{"formula": "CdSe", "sg": "P3₁21", "xc": "HISS", "remark": "doubtful", "V/N [Å^3/atom]": 25.3, "experimental value": "CdSe (P63mc): volume = 28.05 Å³/atom (diffraction)"}
{"formula": "AlTaO₄", "sg": "I4₁md", "xc": "SevenNet-0 (machine-learned potential)", "V/N [Å^3/atom]": 10.6, "experimental value": "AlTaO4 (C2/m): volume = 11.73 Å³/atom (diffraction)"}
{"formula": "TiGaSi", "sg": "Cmcm", "case": "at 6 GPa", "xc": "DFT-LDA", "V/N [Å^3/atom]": 13.8}
{"formula": "SrCaO₄", "sg": "C2", "xc": "MACE-MPA-0 (machine-learned potential)", "V/N [Å^3/atom]": 14.3}
{"formula": "Sn₂Se", "sg": "Cmcm", "case": "at a pressure of 2 GPa", "xc": "DFT-LDA", "V/N [Å^3/atom]": 28.8}
{"formula": "SrTiPt", "sg": "P4/nmm", "xc": "LAK", "V/N [Å^3/atom]": 25.8}
{"formula": "SnSe2", "sg": "R3m", "xc": "rVV10", "remark": "doubtful: it relaxed to a cell whose proportions differ from the given one's by over 8%", "V/N [Å^3/atom]": 26.2, "experimental value": "SnSe2 (P-3m1): volume = 25.74 Å³/atom (diffraction)"}
{"formula": "Rb2Cs2HgP2", "sg": "R-3m", "xc": "r2SCAN meta-GGA", "V/N [Å^3/atom]": 42.8}
{"formula": "Hf₃TaN", "sg": "Pm3̄m", "xc": "DFT (PBEsol)", "V/N [Å^3/atom]": 17.1}
{"formula": "Mg₃PCl₃", "sg": "Pm", "xc": "SCAN", "V/N [Å^3/atom]": 26.8}
{"formula": "Ca₆PtAg", "sg": "Amm2", "case": "+2.25% uniaxial deformation along [010]", "xc": "HSE12+SOC", "V/N [Å^3/atom]": 33.5}
{"formula": "layered antiperovskite Na₄OI₂", "xc": "DFT (PBEsol)", "V/N [Å^3/atom]": 24.4, "experimental value": "volume = 25.03 Å³/atom (diffraction)"}
{"formula": "Fr₂LuAgI₅Br", "sg": "I4mm", "xc": "DFT (PBEsol)", "V/N [Å^3/atom]": 39.9}
{"formula": "V₂InC", "sg": "P6₃/mmc", "xc": "HSE06 hybrid DFT", "V/N [Å^3/atom]": 13.0}
{"formula": "SrBiAgSe3", "sg": "Cmcm", "xc": "DFT (PBEsol)", "V/N [Å^3/atom]": 25.4}
{"formula": "HfZrPtSe₆", "sg": "P3m1", "case": "-0.5% (0001) biaxial strain", "xc": "sX-LDA", "V/N [Å^3/atom]": 22.7}
{"formula": "V₇Re", "sg": "I4/mmm", "xc": "PET-OMat-S (machine-learned potential)", "V/N [Å^3/atom]": 13.6}
{"formula": "ZnNS3", "sg": "C2/m", "xc": "rVV10", "V/N [Å^3/atom]": 17.7}
{"formula": "α-Ga2O3", "sg": "R-3c", "xc": "DFT (PBEsol)", "V/N [Å^3/atom]": 9.7, "experimental value": "Ga2O3 (C2/m): volume = 10.44 Å³/atom (273 K, diffraction)"}
{"formula": "CaRhGeSi2", "sg": "I4mm", "xc": "r2SCAN+SOC", "V/N [Å^3/atom]": 17.8}
{"formula": "Y₄Te₃Se₃S", "sg": "C2", "xc": "TM", "V/N [Å^3/atom]": 28.7}
{"formula": "Mg₂GeO₄", "sg": "Fd3̄m", "xc": "DFT (PBEsol)", "V/N [Å^3/atom]": 10.1, "experimental value": "volume = 10.01 Å³/atom (diffraction)"}
{"formula": "ZrAuMg₄", "sg": "P6/mmm", "xc": "r2SCAN meta-GGA", "V/N [Å^3/atom]": 19.9}
{"formula": "Sb₂AsBi₉", "sg": "P1", "xc": "rVV10", "V/N [Å^3/atom]": 35.7}